Calculated properties

HfZrNb₂O₈ [P422, No. 89] by SevenNet-l3i5 (machine-learned potential) → volume 11.3 Å³ per atom
TaSbO₅ [I4mm, No. 107], P = 6 GPa by PBEsol → volume 17.7 Å³ per atom
Al4PAs3 [Cm], Cm order with 46% unlike pairs by PET-OMAD-S (machine-learned potential) → volume 22.2 Å³ per atom
InGa₂AlSb₄ [R3m, No. 160], biaxially strained by -1.5% in the (0001) plane by r2SCAN → volume 29.9 Å³ per atom
rock salt ZnO [Fm3̄m, No. 225] by rev-vdW-DF2 → volume 10.0 Å³ per atom; vs measured: ZnO (P63mc): volume = 11.90 Å³/atom (293 K, diffraction)
VTaO₄ [Cmc2₁, No. 36] by PBEsol → volume 11.5 Å³ per atom
Nb2CN [Fd-3m] by SevenNet-0 (machine-learned potential) → volume 11.3 Å³ per atom
CdAl₂S₄ [I4̄, No. 82], P = 4 GPa by SevenNet-l3i5 (machine-learned potential) → volume 21.3 Å³ per atom; vs measured: CdAl2S4 (I-4) at ambient pressure: volume = 22.82 Å³/atom (diffraction)
Ni₄GeSi₃ [R3, No. 146], biaxially strained by -1% in the (112̄0) plane by r2SCAN → volume 11.4 Å³ per atom
TlHF₂ [P4/mmm, No. 123] by PET-MAD-S 1.6 (machine-learned potential) → volume 17.7 Å³ per atom
h-BN [P63/mmc] by rev-vdW-DF2 → volume 9.0 Å³ per atom; vs measured: volume = 9.04 Å³/atom (diffraction)
TiSSe [C2/m, No. 12] by PBE+D3(BJ) → volume 19.4 Å³ per atom
LaLuO₃ [P3m1, No. 156], ε_[0001] = -0.8%, uniaxial by PBE → volume 14.6 Å³ per atom
zinc-blende BP [F-43m], +0.8% biaxial strain in the (001) plane by PBE → volume 11.9 Å³ per atom; vs measured: unstrained BP (F-43m): volume = 11.68 Å³/atom (diffraction)
rutile SnO₂ by PBE+D3 → volume 12.5 Å³ per atom; vs measured: volume = 11.92 Å³/atom (diffraction)
InGaNAs [Pm, No. 6], ε_[010] = -0.5%, uniaxial by PET-OMat-S (machine-learned potential) → volume 19.3 Å³ per atom
HfMn2 [P63/mmc], +2% biaxial strain in the (11-20) plane by LDA → volume 13.3 Å³ per atom; vs measured: unstrained HfMn2 (P63/mmc): volume = 14.79 Å³/atom (diffraction)
zinc blende CoN, ε_[111] = -1.2%, uniaxial by PET-OMAD-S (machine-learned potential) → volume 9.2 Å³ per atom
Hf₃ZrN₂ [Amm2, No. 38], ε_[001] = -2.4%, uniaxial by PBEsol → volume 15.0 Å³ per atom
Hf₂V [P3̄m1, No. 164], biaxially strained by +1% in the (0001) plane by SevenNet-0 (machine-learned potential) (remark: doubtful: it relaxed to a cell whose proportions differ from the given one's by over 8%) → volume 19.6 Å³ per atom
Ga₂PSb [P4̄m2, No. 115] by SCAN → volume 24.2 Å³ per atom
Ta₂NbMo₂C₅ [I4/mmm, No. 139], biaxially strained by -2% in the (001) plane by PET-OMat-S (machine-learned potential) → volume 10.6 Å³ per atom
GaB5N3As3 [Cm] by PBEsol → volume 10.5 Å³ per atom
HfP2S6 [Fdd2], +1% biaxial strain in the (001) plane by r2SCAN → volume 27.9 Å³ per atom